Ga3Al2N2P3 (I-4m2) by DFT-PBEsol -> volume 16 Å³ per atom
Sc₆Co₃AsP₂ (No. 5) by SevenNet-0 (machine-learned potential) -> volume 17 Å³ per atom
SrCa₃Au₈Al₄ intermetallic (No. 44) by PET-OMat-S (machine-learned potential) -> volume 22 Å³ per atom
silver thallium sulfide (AgTlS₂) (No. 12) by hybrid DFT (HSE06) (remark: doubtful: this method may have relaxed the cell to another structure than the given one) -> volume 21 Å³ per atom
scandium gallium oxide (Sc₃GaO) (No. 194) by DFT-PBEsol -> volume 16 Å³ per atom
NiPtBi₃ intermetallic (No. 11) by hybrid DFT (HSE06) -> volume 23 Å³ per atom
layered LiRhO₂ by DFT (r2SCAN) -> volume 9 Å³ per atom
RhNi4Cu4 (I4/mmm) by PET-OMat-S (machine-learned potential) -> volume 12 Å³ per atom
BaSnO3 (R-3c) by rigid-ion Morse (force field) -> volume 14 Å³ per atom [experiment: BaSnO3 (Pm-3m): volume 13.87 Å³/atom (diffraction)]
Co₅RuGe₂Si (No. 38) by r²SCAN+rVV10 -> volume 12 Å³ per atom
Sn₃SiGe (No. 160) by DFT-PBEsol -> volume 29 Å³ per atom
HfPdCuIn intermetallic (No. 216) by DFT (r2SCAN) -> volume 17 Å³ per atom